Calculated properties

InGa2S3 in Cm, No. 8 was studied in HSE06, where its heat of formation equals -0.71 eV per atom. BiSbO2I2 in Cm, No. 8 was studied in r2SCAN, where its ρ equals 6.53 g/cm³, its decomposition energy (negative if stable) equals 51 meV atom⁻¹ and its cohesion energy equals 3.15 eV per atom. ordered La3In0.5Al0.5 in P4/mmm, No. 123 was studied in PBEsol, where its ω_log equals 7.2 meV, its London penetration depth λL in the clean limit equals 82 nm, its ξ0 (clean limit) equals 13 nm, its superconducting gap anisotropy on the Fermi surface equals 20 % and its λ × mean-squared phonon energy equals 115 meV². ZrCoAl in Cmcm was studied in PBE, from the Fermi surface, where its direction-averaged plasma frequency equals 3.18 eV. Ca2H2O in P-3m1, No. 164 was studied in r2SCAN, where its volume equals 13.1 Å3/atom. Nb3AlB5 in P-62m, No. 189 was studied in LDA, where its ρ equals 6.62 g/cm³ and its D(EF) equals 0.37 per eV per atom. Ba4GeNI in I4mm, No. 107 was studied in r2SCAN, where its ρ equals 5.05 g/cm³, its decomposition energy (negative if stable) equals 64 meV atom⁻¹, its cohesion energy equals 3.51 eV per atom and its D(EF) equals 0.12 per eV per atom. Within the Wannier-Mott model (on r2SCAN's masses and permittivity), CsGeBr2Cl in Cmcm, No. 63 is found to have an exciton binding energy Eb (Wannier–Mott model) of 0.202 eV and a Wannier exciton Bohr radius aX of 8.2 Å. Th2GeON in I-4m2, No. 119 was studied in r2SCAN, where its ρ equals 9.19 g/cm³, its decomposition energy (negative if stable) equals 53 meV atom⁻¹, its cohesion energy equals 6.86 eV per atom and its D(EF) equals 0.20 per eV per atom. In the lab, Sb2Se2S (alloy, Pnma) shows a band gap of 1.25 eV (nanostructure, optical absorption). Within HSE06, Sb2Se2S in R-3m is found to have a calculated minimum vertical gap between the valence and conduction bands of 0.31 eV. Within r2SCAN, ordered Sr0.5Ca0.5TiO3 in Ama2, No. 40 is found to have a heat of formation of -3.44 eV per atom. Within r2SCAN+rVV10, for the best-conducting or the mean polarisation, Cu2PdSn in F-43m, No. 216 is found to have an energy ħω_pl of the lowest plasma resonance (highest-conductivity or mean polarisation) of 2.18 eV.